Calculated properties

Crystal & Space group & System & Theory & Remark & Result & experiment \\
\hline
ScPd2 & Fd-3m, no. 227 & - & DFT (r2SCAN) & doubtful: two programs disagree under PBEsol & density of states within about 0.2 eV of the Fermi level 0.676 states/eV per atom & - \\
B2 NiAl & Pm-3m, no. 221 & - & DFT (PBEsol) & - & density of states within about 0.2 eV of the Fermi level 0.417 states/eV per atom; mean Fermi velocity 7.295 10⁵ m/s; shear modulus (Hill average) 77.70 GPa; Young's modulus (Hill average) 202.8 GPa; elastic constant C11 221.4 GPa; elastic constant C12 148.8 GPa & shear modulus 70 GPa (single crystal, aggregate average of measured single-crystal constants), Young's modulus 206 GPa (B2), C11 212 GPa (B2, single crystal, 298 K), C12 143.2 GPa (B2) \\
Ca2CuO2Cl2 & I4/mmm & - & DFT (r2SCAN) & - & density of states within about 0.2 eV of the Fermi level 0.120 states/eV per atom & - \\
Ti3Nb2Mo2 & C2/m, no. 12 & - & r²SCAN-L & - & density of states within about 0.2 eV of the Fermi level 1.228 states/eV per atom & - \\
DyMnSb2 & P4/nmm, no. 129 & - & hybrid DFT (HSE06) & - & density of states within about 0.2 eV of the Fermi level 0.344 states/eV per atom; spin polarisation near the Fermi level 11.51 %; largest spin moment on one atom 5.135 μB & - \\
bcc Mo & - & (111) plane strained biaxially by -2.25% & DFT (PBEsol) & - & density of states within about 0.2 eV of the Fermi level 0.610 states/eV per atom; mean Fermi velocity 8.218 10⁵ m/s; energy relative to the unstrained cell 21.26 meV/atom; mean in-plane stress, positive in tension -9.810 GPa & - \\
Sr3Tl & P4/mmm, no. 123 & with the lattice vectors of Sr3Al & DFT-LDA & doubtful & density of states within about 0.2 eV of the Fermi level 0.970 states/eV per atom; mean Fermi velocity 2.952 10⁵ m/s & - \\
A15 Ta3Au & Pm-3n, no. 223 & uniaxially strained by +2.4% along [110] & DFT (r2SCAN) & - & density of states within about 0.2 eV of the Fermi level 1.341 states/eV per atom; energy relative to the unstrained cell 4.167 meV/atom; uniaxial stress, positive in tension 3.560 GPa & - \\
HfFe2 & Fd-3m & spins up-up-down-down & WC & - & density of states within about 0.2 eV of the Fermi level 1.512 states/eV per atom; largest spin moment on one atom 0.859 μB; energy relative to the parallel start 132.3 meV per Fe atom & - \\
HfSnS2Te2 & P-3m1 & -2% biaxial strain in the (0001) plane & DFT-LDA & - & density of states within about 0.2 eV of the Fermi level 0.221 states/eV per atom & - \\
TiOCl & Pmmn, no. 59 & -2.25% [010] uniaxial strain, lateral dimensions fixed & rev-vdW-DF2 & doubtful: the average over energy may be far from the value at the Fermi level itself, and can even change the other way & density of states within about 0.2 eV of the Fermi level 0.502 states/eV per atom & - \\
Ti3TaC2N2 & R-3m, no. 166 & - & N12 & - & density of states within about 0.2 eV of the Fermi level 0.358 states/eV per atom & - \\
Re3S4Te2 & P3m1, no. 156 & - & rev-vdW-DF2 & - & density of states within about 0.2 eV of the Fermi level 0.834 states/eV per atom & - \\
ReTe2 & P63/mmc & - & rev-vdW-DF2 & - & density of states within about 0.2 eV of the Fermi level 0.902 states/eV per atom & - \\
MnFe2Pt2Pd5 & P4mm, no. 99 & - & DFT (PBEsol) & - & density of states within about 0.2 eV of the Fermi level 1.018 states/eV per atom; spin polarisation near the Fermi level -26.20 %; largest spin moment on one atom 3.601 μB & - \\
TiS & P-6m2, no. 187 & external pressure of 16 GPa & GW (G0W0 from PBE) & - & density of states within about 0.2 eV of the Fermi level 0.121 states/eV per atom & - \\